First-principles data

Within revPBE+D3, Ti₂AlN [P6₃/mmc, No. 194] is found to have a lattice constant a of 2.936 Å and a lattice constant c of 13.412 Å. Experimentally, Ti2AlN (P63/mmc) has a = 2.99, c = 13.61 Å. Within r2SCAN+D4, layered perovskite Sr₂Nb₂O₇ [Cmc2₁, No. 36] is found to have a static dielectric constant of 46.0. Measurements on it find a static permittivity of 42 (at 100 kHz). Ca₁₀Ge₁₆B₆O₅₁ [Pba2, No. 32] was studied in HSEsol, where its lattice constant a equals 14.997 Å, its lattice constant b equals 26.173 Å and its lattice constant c equals 4.691 Å. Within HSE06+D3, In(OH)₃ [R3̄, No. 148] is found to have a computed band gap of 4.74 eV. Experimentally, In(OH)3 (Im-3) has a band gap of 5.15 eV. half-Heusler TiCoSb was studied in LDA, where its magnetic moment equals 0.00 μB per atom. perovskite SmScO₃ was studied in r2SCAN+D4, where its static dielectric constant equals 23.4. In the lab, it shows a static permittivity of 24 (capacitance at room temperature). AlSb was studied in rev-vdW-DF2, where its computed band gap equals 1.25 eV. In the lab, it shows a band gap of 1.58 eV (indirect). Within BLYP, Li₂B₄O₇ [I4₁cd, No. 110] is found to have an isotropic shear modulus of 40.6 GPa, an isotropic Young's modulus of 92.5 GPa, an isotropic Poisson's ratio of 0.140, an elastic constant C11 of 119 GPa, an elastic constant C12 of 15.6 GPa and an elastic constant C13 of 27.8 GPa. Measurements on it find a C11 of 127.6 GPa (single crystal, 298 K, plate resonance), a C12 of 1.5 GPa (tetragonal) and a C13 of 30 GPa (single crystal).